Simulation summary

| Crystal | Space group | measured | Theory | Remark | Result |
|---|---|---|---|---|---|
| In₂Ga₂AlP₂As₃ | Cm, monoclinic | - | PET-OMAD-S (machine-learned potential) | - | Hill-averaged shear modulus G_H 32.49 GPa; aggregate Young's modulus Y (VRH) 83.55 GPa; largest normal-mode wavenumber at the simulation cell's Brillouin-zone center 395.5 cm-1; enthalpy of mixing ΔH_mix from the Cm end members In₄AlP₂As₃ and Ga₄AlP₂As₃ 9.632 meV per atom; ν_VRH 0.286; empirical Vickers hardness estimate 4.906 GPa |
| Li₄H₃ZnN₃ | Imm2, orthorhombic | - | SevenNet-0+D3(BJ) (machine-learned potential) | - | Hill-averaged shear modulus G_H 40.84 GPa; aggregate Young's modulus Y (VRH) 101.7 GPa |
| La₂AuZn | P4/mmm, tetragonal | - | PET-OMat-S (machine-learned potential) | - | Hill-averaged shear modulus G_H 19.39 GPa; aggregate Young's modulus Y (VRH) 51.65 GPa; C11 81.59 GPa; C12 44.86 GPa; C13 40.26 GPa; C33 57.18 GPa |
| CdHgSTe | P3m1 | - | Stillinger-Weber (force field) | - | Hill-averaged shear modulus G_H 20.67 GPa; aggregate Young's modulus Y (VRH) 54.63 GPa; C11 78.81 GPa; C12 39.48 GPa; C13 34.36 GPa; C33 85.62 GPa |
| Ag | Fm-3m | shear modulus = 30 GPa (fcc), Young's modulus = 76 GPa (fcc), C11 = 120 GPa (fcc, single crystal, 298 K), C12 = 89.4 GPa (single crystal), C44 = 46.1 GPa (fcc, 298 K) | PET-OMAD-S (machine-learned potential) | - | Hill-averaged shear modulus G_H 40.62 GPa; aggregate Young's modulus Y (VRH) 108.8 GPa; C11 148.2 GPa; C12 94.59 GPa; C44 53.70 GPa |
| PbSi₂Ge₃ | I4̄m2, tetragonal | - | PET-OMAD-S (machine-learned potential) | - | Hill-averaged shear modulus G_H 26.28 GPa; aggregate Young's modulus Y (VRH) 69.15 GPa; C11 104.1 GPa; C12 34.91 GPa; C13 49.47 GPa; C33 87.13 GPa |
| In₃GaAlPAs₄ | Cm, monoclinic | - | PET-OMat-S (machine-learned potential) | - | Hill-averaged shear modulus G_H 30.58 GPa; aggregate Young's modulus Y (VRH) 77.48 GPa; largest normal-mode wavenumber at the simulation cell's Brillouin-zone center 359.2 cm-1; enthalpy of mixing ΔH_mix from the Imm2 end members Ga₄AlPAs₄ and In₄AlPAs₄ 4.87 meV per atom; ν_VRH 0.267; empirical Vickers hardness estimate 4.617 GPa |
| Cd₄SnSiO₈ | P2/m, monoclinic | - | SevenNet-l3i5 (machine-learned potential) | - | Hill-averaged shear modulus G_H 45.34 GPa; aggregate Young's modulus Y (VRH) 123.4 GPa; largest normal-mode wavenumber at the simulation cell's Brillouin-zone center 737.3 cm-1; ν_VRH 0.360; aggregate compressional wave velocity V_P 5.460 km/s; polycrystalline transverse sound velocity 2.551 km/s |
| In₃Al₂AsSb₄ | Cm, monoclinic | - | PET-MAD-S 1.6 (machine-learned potential) | - | Hill-averaged shear modulus G_H 23.89 GPa; aggregate Young's modulus Y (VRH) 61.48 GPa |
| GeSe | R3m | - | rev-vdW-DF2 | - | Hill-averaged shear modulus G_H 25.85 GPa; aggregate Young's modulus Y (VRH) 63.63 GPa; C11 98.40 GPa; C12 24.96 GPa; C13 25.04 GPa; C33 40.30 GPa |
| HfTiGe2Si2 | F222 | - | PET-OMat-S (machine-learned potential) | - | Hill-averaged shear modulus G_H 83.86 GPa; aggregate Young's modulus Y (VRH) 204.3 GPa |
| PtPdSi | I-4m2 | - | MACE-MPA-0 (machine-learned potential) | doubtful | Hill-averaged shear modulus G_H 48.81 GPa; aggregate Young's modulus Y (VRH) 133.3 GPa; C11 234.2 GPa; C12 130.7 GPa; C44 46.96 GPa; ν_VRH 0.365 |
| bcc Fe | Im-3m | shear modulus = 82 GPa (α, 293 K), Young's modulus = 210 GPa (welded), C11 = 230 GPa (single crystal, 300 K), C12 = 135 GPa (bcc), C44 = 116 GPa (α (ferrite), single crystal), Poisson's ratio = 0.29 (polycrystal, 295 K) | MEAM (force field) | - | Hill-averaged shear modulus G_H 86.21 GPa; aggregate Young's modulus Y (VRH) 221.9 GPa; C11 242.3 GPa; C12 139.0 GPa; C44 121.5 GPa; ν_VRH 0.287 |
| Y₃Ti₅CdSi₆ | P31m, trigonal | - | PET-OMat-S (machine-learned potential) | - | Hill-averaged shear modulus G_H 32.23 GPa; aggregate Young's modulus Y (VRH) 85.51 GPa; largest normal-mode wavenumber at the simulation cell's Brillouin-zone center 348.1 cm-1; enthalpy of mixing ΔH_mix from the P3̄m1 end members YTi₂Si₂ and YCd₂Si₂ -14.14 meV per atom |
| MnZnPCl | R3m, rhombohedral | - | MACE-MPA-0+D3(BJ) (machine-learned potential) | not the ground state | Hill-averaged shear modulus G_H 15.79 GPa; aggregate Young's modulus Y (VRH) 40.53 GPa; C11 82.58 GPa; C12 44.09 GPa; C13 0.25 GPa; C33 51.53 GPa |
| W₅Ge₂Si₈ | C2/m, monoclinic | - | SevenNet-0 (machine-learned potential) | - | Hill-averaged shear modulus G_H 58.48 GPa; aggregate Young's modulus Y (VRH) 159.9 GPa |
| In₂Ga₂SSe₃ | P3m1, trigonal | - | SevenNet-l3i5+D3(BJ) (machine-learned potential) | - | Hill-averaged shear modulus G_H 11.88 GPa; aggregate Young's modulus Y (VRH) 31.76 GPa; C11 68.94 GPa; C12 36.73 GPa; C13 14.10 GPa; C33 42.36 GPa |
| AgCu | P3m1, trigonal | - | PET-OMat-S (machine-learned potential) | - | Hill-averaged shear modulus G_H 29.94 GPa; aggregate Young's modulus Y (VRH) 82.24 GPa; C11 152.4 GPa; C12 98.58 GPa; C13 76.22 GPa; C33 167.4 GPa |
| W₂MoS₄Se₂ | Cm, monoclinic | - | PET-MAD-S 1.6+D3(BJ) (machine-learned potential) | - | Hill-averaged shear modulus G_H 36.06 GPa; aggregate Young's modulus Y (VRH) 88.59 GPa; ν_VRH 0.228 |
| Be₄La₂YScO₁₀ | P1, triclinic | - | SevenNet-l3i5 (machine-learned potential) | - | Hill-averaged shear modulus G_H 62.69 GPa; aggregate Young's modulus Y (VRH) 150.5 GPa; largest normal-mode wavenumber at the simulation cell's Brillouin-zone center 835.1 cm-1; enthalpy of mixing ΔH_mix from the Cc end members Be₂LaYO₅ and Be₂LaScO₅ 12.94 meV per atom; ν_VRH 0.200; aggregate compressional wave velocity V_P 5.740 km/s |
| Be₃ZnS₂Te₂ | R3m, rhombohedral | - | PET-OMat-S+D3(BJ) (machine-learned potential) | - | Hill-averaged shear modulus G_H 42.44 GPa; aggregate Young's modulus Y (VRH) 106.3 GPa; C11 132.8 GPa; C12 44.09 GPa; C13 34.20 GPa; C33 154.8 GPa |
| HgZnSeS | P3m1, trigonal | - | PBE | - | Hill-averaged shear modulus G_H 18.84 GPa; aggregate Young's modulus Y (VRH) 50.28 GPa; C11 70.21 GPa; C12 37.85 GPa; C13 35.11 GPa; C33 104.5 GPa |
| B₆P₅N | Cm, monoclinic | - | MACE-MPA-0 (machine-learned potential) | - | Hill-averaged shear modulus G_H 95.12 GPa; aggregate Young's modulus Y (VRH) 236.4 GPa; ν_VRH 0.243; empirical Vickers hardness estimate 14.36 GPa |
| Ga4Se3S | Cm | - | MACE-MPA-0+D3(BJ) (machine-learned potential) | - | Hill-averaged shear modulus G_H 20.36 GPa; aggregate Young's modulus Y (VRH) 51.54 GPa; ν_VRH 0.266 |